Calculated properties

Sc4NiCu2Ga (R-3m), (11-20) surface, 6.8 Å film / HSE / D(E) averaged from about 0.2 eV below to about 0.2 eV above EF: 0.548 states/eV per atom
ordered Hf0.5Ti0.5SiO4 (Cm), v_O^0 defect (site 2 of 8), 36-atom supercell / r²SCAN (remark: doubtful) / maximum site-projected spin moment: 0.362 μ_B
SmN (samarium nitride) (Fm-3m) / GGA-PBEsol / bulk modulus B0: 140 GPa
intermetallic Zr6VGa2 (P-62m), (10-10) surface, film 13.0 angstroms in thickness / MACE-MPA-0 (machine-learned potential) / γ_surf: 1.54 J/m²
MnCu2SiS4 (I-42m) / WC / maximum site-projected spin moment: 4.109 μ_B; vs measured: MnCu2SiS4 (Pmn21): ordered moment = 4.1 μB (for Mn, 2 K, neutron powder diffraction)
β-HgS (F-43m), O substituting for S, 12.5% O / rVV10 / calculated HOMO-LUMO gap: 0.000 eV
B2NP (P-4m2) / HSE / calculated largest Eg near the Fermi energy: 1.976 eV / calculated HOMO-LUMO gap: 1.976 eV
hafnium titanium carbide Hf2TiC3 (P-3m1), Si_C defect (site 3 of 4), 1/24 substitution / HSE / D(E) averaged from about 0.4 eV below to about 0.4 eV above EF: 0.118 states/eV per atom
V4NiPd2 (Cmmm) / HISS+SOC / calculated band-gap energy: 0.00 eV
RhAgGeS4 (Imma), Sb_S defect (next to 1 Ag, 1 Ge and 2 Rh), 1/16 substitution / HSE / calculated largest Eg near the Fermi energy: 0.432 eV / calculated HOMO-LUMO gap: 0.000 eV
calcium copper oxide CaCuO2 (Cmcm), (001) surface, film 5.7 angstroms in thickness / r²SCAN / γ_surf: 1.26 J/m²
intermetallic Pd6NiIn5 (Immm), (001) surface, film 19.4 angstroms in thickness / r²SCAN / WF: 4.42 eV
intermetallic Pd2Cu (I4/mmm), (110) surface, film 9.6 angstroms in thickness / PET-OMat-S (machine-learned potential) / γ_surf: 1.55 J/m²
cesium manganese tin telluride Cs2MnSnTe4 (P-1), Cu_Mn defect, 1/4 substitution / r²SCAN / substitution energy: 1.74 eV
intermetallic MgHfBi (I4/mmm) / HSE / D(E) averaged from about 0.4 eV below to about 0.4 eV above EF: 0.384 states/eV per atom / polycrystalline shear modulus in the Voigt-Reuss-Hill approximation: 33.04 GPa / aggregate Young's modulus Y (VRH): 84.92 GPa / C11: 100.8 GPa / C12: 50.59 GPa / C13: 40.89 GPa
ZrSeTe (P21/m), nanosheet, 1 monolayer / rVV10 / D(E) averaged from about 0.2 eV below to about 0.2 eV above EF: 0.202 states/eV per atom
calcium manganese nitride Ca3MnN3 (Cmcm), v_N^0 defect (6-fold site), 56-atom supercell / HSE (remark: doubtful) / total spin magnetic moment of the cell: 1 μ_B
Ge6TeSe5 (Cm), (010) surface, film 17.8 angstroms in thickness / LAK / CBM depth below vacuum: 4.06 eV
intermetallic HfCrRuAl (F-43m), v_Al^0 defect, 32-atom supercell / LAK (remark: doubtful: the moment doesn't fit the electron count, so bands are partly filled on this k-mesh) / total spin magnetic moment of the cell: 26.04 μ_B / maximum site-projected spin moment: 3.496 μ_B
Co4Ni5 (I4/mmm), (100) surface, 14.7 Å film / HSE / WF: 4.21 eV
Al3In3P2As3Sb (Pmm2) / LAK / calculated band-gap energy: 1.38 eV
ZnCa2NAs (P21/m), (100) surface, film 6.3 angstroms in thickness / SOGGA / CBM depth below vacuum: 1.95 eV
Ag2In2SSe3 (C2), O substituting for S, 1 in 4 / HSE / calculated largest Eg near the Fermi energy: 1.012 eV / calculated HOMO-LUMO gap: 1.012 eV
ZrHfCTe (P-3m1), (11-20) surface, film 3.5 angstroms in thickness / GGA-PBEsol / γ_surf: 1.45 J/m²